- monoclinic C2 N1 Nb1 Ta2 (Cm): DFT-HSE06 theoretical energy band gap 0.00 eV
- monoclinic Al5 Pt1 (C2/m): DFT-PBEsol D(E) averaged from about 0.2 eV below to about 0.2 eV above E_F 0.334 states/eV per atom, G_Hill 51.57 GPa, VRH Young's modulus 134.6 GPa, direction-averaged Drude plasma frequency 6.960 eV, product of resistivity and electron mean free path, averaged over directions 10.17 10⁻¹⁶ Ω m², isotropic Poisson ratio (VRH) 0.305
- monoclinic Ag4 Ba3 Se6 Sr1 (Cm): PET-OMAD-S (machine-learned potential) heat of formation -1.19 eV atom⁻¹
- hexagonal Ge2 Hf3 Si1 Zr3 (P-62m): PET-OMat-S (machine-learned potential) G_Hill 65.44 GPa, VRH Young's modulus 167.2 GPa, C11 214.3 GPa, C12 85.98 GPa, C13 92.44 GPa, C33 165.6 GPa
- monoclinic As3 Cu2 Sb1 Sn2 (C2): DFT-PBEsol theoretical energy band gap 0.00 eV
- orthorhombic C1 Ta2 Zr1 (Cmmm): DFT-r2SCAN D(E) averaged from about 0.2 eV below to about 0.2 eV above E_F 0.521 states/eV per atom, mean Fermi velocity ⟨v_F⟩ 3.914 10⁵ m/s
- Mg4ZnCdO6 (C2/m): DFT-r2SCAN average electron effective mass 0.33 m0
- orthorhombic C1 Ge2 Si5 (Pmm2): DFT-r2SCAN frequency of the lowest Γ-point optical mode (negative values denote imaginary frequencies) 90.90 1/cm
- Ta2HfC3 (Immm): rSCAN D(E) averaged from about 0.2 eV below to about 0.2 eV above E_F 0.262 states/eV per atom
- tetragonal As2 Cu1 Ga3 Te2 (P-4m2): DFT (LDA) (remark: doubtful: the gap is so narrow that the bands may be crossed or inverted) theoretical minimum direct energy gap 0.042 eV
- rhombohedral Al6 Si5 (R-3c): DFT-PBEsol (remark: without LO-TO splitting) highest-frequency Γ mode without LO–TO splitting 433 1/cm
- L12 TiPt3 (Pm-3m): r²SCAN+SOC D(E) averaged from about 0.2 eV below to about 0.2 eV above E_F 0.343 states/eV per atom
- HgZn2S3 (P63mc): DFT (LDA) heat of formation -0.69 eV atom⁻¹
- tetragonal Mg1 O3 Zn2 (I4/mmm): DD-RSH-CAM theoretical minimum direct energy gap 5.535 eV [experimental value: Mg1 O3 Zn2 (alloy, P63mc): band gap = 3.99 eV (film, optical transmission)]
- CaGaN (P4/nmm): DFT-r2SCAN heat of formation -0.87 eV atom⁻¹
- triclinic Ag1 Ba1 O4 (P-1): DFT-HSE06 theoretical energy band gap 2.21 eV
- tetragonal Ag2 F1 H2 Rb1 (I4/mmm): optB88-vdW volume per atom 16.9 A^3/atom
- tetragonal Fe1 Hg1 Pt2 (P4/mmm), in the FePt2Zn lattice: DFT-PBEsol D(E) averaged from about 0.2 eV below to about 0.2 eV above E_F 0.533 states/eV per atom, mean Fermi velocity ⟨v_F⟩ 5.301 10⁵ m/s, DOS spin polarization near E_F -43.95 %, maximum atom-resolved spin moment 2.834 μ_B
- MoV4 (P-1): HSE12s theoretical energy band gap 0.00 eV
- Sc4CN (P2/m): DFT (LDA) D(E) averaged from about 0.2 eV below to about 0.2 eV above E_F 0.958 states/eV per atom
- trigonal Pb6 S1 Te5 (P-3m1): DFT (LDA) reciprocal of the direction-averaged inverse hole effective mass 0.078 m0, G_Hill 31.53 GPa, VRH Young's modulus 78.44 GPa, C11 91.46 GPa, C12 23.82 GPa
- Mo2RuCu (P4mm): DFT-r2SCAN heat of formation 0.22 eV atom⁻¹
- orthorhombic N1 S3 Y4 (Cmmm): DFT-r2SCAN a-axis lattice constant 7.724 angstrom, b lattice parameter 10.79 angstrom, lattice parameter c 3.758 angstrom, ρ 4.940 g/cm3, average nearest-neighbour interatomic distance 2.590 angstrom
- cubic C1 Si3 Ti4 (Pm-3m): LDA (VWN) D(E) averaged from about 0.4 eV below to about 0.4 eV above E_F 0.339 states/eV per atom
- rhombohedral Ca1 F6 Pb1 (R-3): DFT-PBEsol (remark: doubtful: it relaxed to a cell whose proportions differ from the given one's by over 8%) static dielectric constant κ 5.7
- SnPt2S4Se2 (P3m1), -3% uniaxial strain along [1-100]: HSE06+D3(BJ) volume per atom 19.3 A^3/atom
- tetragonal Al1 Sn2 Y1 (I4/mmm): r²SCAN+D3(BJ)+SOC D(E) averaged from about 0.2 eV below to about 0.2 eV above E_F 0.346 states/eV per atom, mean Fermi velocity ⟨v_F⟩ 8.379 10⁵ m/s
- tetragonal B1 Ca1 Cu2 Zn2 (P4/mmm): DFT-PBEsol D(E) averaged from about 0.2 eV below to about 0.2 eV above E_F 0.261 states/eV per atom, G_Hill 51.81 GPa, VRH Young's modulus 132.2 GPa, C11 228.7 GPa, C12 34.44 GPa, C13 49.37 GPa
- tetragonal Ba2 Bi1 Sn1 (P4/mmm): DFT-r2SCAN volume per atom 37.9 A^3/atom
- orthorhombic Co3 Ga2 Ge1 (Cmmm), +3.6% [100]/[001] shear strain: DFT (LDA) net magnetization 0.19 μ_B/atom
- monoclinic Au2 In2 S3 Se1 (Cm): DFT-PBEsol static dielectric constant κ 10.3
- tetragonal Ag1 Cu1 Hg1 Sn1 Te4 (I-4), external pressure of 8 GPa: DFT (LDA) (remark: without LO-TO splitting) highest-frequency Γ mode without LO–TO splitting 239 1/cm